formula & space group & case & method & remark & result & experimental value \\
\hline
RbKAl2F8 & No. 65 & neutral Al vacancy defect, 24-atom simulation cell & GGA-PBEsol & - & net spin magnetisation per cell 1 Bohr magnetons; maximum local spin moment 0.410 Bohr magnetons & - \\
zincblende Si0.5Ge0.5(110) slab & - & slab thickness 11.8 Å, H-passivated & HSE06@PBE & - & calculated band gap 1.56 eV & Si0.5Ge0.5 (alloy, amorphous): optical gap = 1.45 eV (film, hydrogenated a-Si,Ge:H, about 50 at.% Ge, glow discharge, Tauc plot) \\
Sc2GaN3 & No. 164 & neutral N vacancy defect (next to 6 Sc), in-plane biaxial strain of -0.5%, (0001) orientation (pseudocubic {111}), 24-atom simulation cell & GGA-PBEsol & - & average outward breathing displacement of the defect's nearest neighbours 0.051 Å; greatest distance moved by any host atom 0.051 Å & - \\
NiZnInSb(11-20) slab & No. 156 & 8.5 Å slab & GGA-PBE & - & WF 4.38 eV & - \\
KNaTeO3 & No. 143 & - & LDA & - & average electron effective mass 1.39 m_e & - \\
YSn3 & Pm-3m & - & optB86b-vdW & - & cell volume per atom 25.7 Å³/atom & - \\
ordered Ta0.5Nb1.5O5 & No. 6 & - & r²SCAN+rVV10 & doubtful: it includes the strain energy of another functional's geometry & energy relative to the composition-weighted average of Ta2O5 and Nb2O5 in their Pbam forms 0.790 meV atom⁻¹ & - \\
In3GaAlP5 & R3m & (11-20) surface, 8.1 Å film & HSE03 & - & valence band maximum below the vacuum level 5.70 eV & - \\
TaNbTi6Si8 & Fmmm & - & PET-OMat-S (machine-learned potential) & - & modulus of rigidity (Hill average) 52.54 GPa; VRH Young's modulus 140.0 GPa; ω_max(Γ) of the simulation cell 380.9 cm⁻¹; energy relative to the composition-weighted average of NbTi3Si4 and TaTi3Si4 in their Pmmm forms 0.302 meV atom⁻¹ & - \\
Bi2O2Se (bismuth oxyselenide) & No. 139 & (101) surface, 7.4 Å slab & GGA-PBEsol & - & mean NN distance 2.314 Å; slab thickness between the outermost nuclei 5.797 Å; shortest interatomic distance d_min 2.155 Å & - \\
PbSb2Te4 & No. 166 & 2D slab, thickness 1 layer & rev-vdW-DF2 & - & mean NN distance 3.097 Å; thickness between the outermost atoms 11.28 Å; lattice parameter along the a axis 4.361 Å & - \\
stishovite (silica) & No. 136 & (100) surface, 6.3 Å slab & SevenNet-l3i5+D3(BJ) (machine-learned potential) & - & surface energy 1.55 J/m² & SiO2 (amorphous): mean surface energy = 0.259 J/m² (296 K, surface enthalpy, dried precipitated silica gel, heat of solution calorimetry) \\
MgNiO2(11-20) slab & No. 166 & 4.5 Å slab & GGA-PBE & - & total magnetic moment per atom 0.33 Bohr magnetons per atom & - \\
Au3AsS3 & No. 161 & - & LDA & - & mh* (harmonic average over directions) 0.766 m_e & - \\
MgZnO2 & P3m1 & (11-20) surface, 8.2 Å film & HSE03 & - & calculated lowest direct bandgap 3.371 eV & MgZnO2 (alloy, P63mc): band gap = 4.5 eV (film) \\
theta-aluminum oxide & - & - & r²SCAN & - & calculated lowest direct bandgap 5.856 eV & Al2O3 (α, R-3c): band gap = 8.8 eV (300 K) \\
ordered InTe0.5Se0.5 & No. 8 & 2D slab, thickness 1 layer & PBE+D3(BJ) & - & energy of cleavage 0.30 J/m² & - \\
Ga6Te2SeS3 & - & sheet & GGA-PBE & - & average in-plane Young's modulus of the sheet 63.98 N/m & - \\
ordered Zr0.5Ti0.5Si(100) slab & No. 31 & 5.6 Å slab & GGA-PBE & - & WF 3.87 eV & - \\
L12 MnNi3 & - & - & LDA & - & total magnetic moment per atom 1.23 Bohr magnetons per atom & saturation moment per atom = 1.1 μB (Cu3Au(L1_2) type, ordered, extrapolated to 0 K, highest reported value) \\
hcp zinc(0001) slab & - & 7.4 Å slab & PBE+D3(BJ) & - & WF 4.33 eV & work function = 4.4 eV (single crystal, (0001) face, photoemission) \\
2H-molybdenum disulphide & No. 194 & Cl substituting for S, 1-in-16 replacement & r²SCAN & - & calculated largest gap near EF 0.598 eV; calculated energy gap between occupied and unoccupied states 0.000 eV & - \\
Mg2PCl(11-20) slab & No. 187 & 4.5 Å slab & PBE0@PBE & - & calculated band gap 3.51 eV & - \\
ZnSnSb2 (zinc tin antimonide) & No. 122 & (110) surface, 9.0 Å slab & HSE & - & calculated band gap 0.60 eV & bulk ZnSnSb2 (chalcopyrite, I-42d): band gap = 0.4 eV \\